## Sr2Zn5Si3 (space group P4mm, no. 99)
r²SCAN results
magnetic moment per atom: 0.00 μB per atom

## Ni24Ge8C (space group P4/mmm, no. 123), NM calculation
r²SCAN results
heat of formation: -0.14 eV/atom

## TlFeO3 (space group Pnma, no. 62)
HSE06 results
computed band gap: 1.61 eV

## Y16RuW7O48 (space group P1, no. 1)
r²SCAN results
V/N: 13.0 A^3/atom

## Sr3Co2O6 (space group R-3c, no. 167)
r²SCAN+rVV10 results
shear modulus μ: 58 GPa
Young modulus: 151 GPa

## BaZn2As2 (space group P-3m1, no. 164)
r²SCAN results
V/N: 24.1 A^3/atom
experiment: BaZn2As2 (Pnma): volume 23.19 Å³/atom (diffraction)

## La2ZrO5 (space group Pnma, no. 62)
HSE06 results
computed minimum direct band gap: 5.20 eV
computed band gap with SOC: 5.19 eV

## CsSnTeSe2 (space group P-1), (001) surface
r²SCAN+rVV10 results
surface energy: 0.17 J m⁻²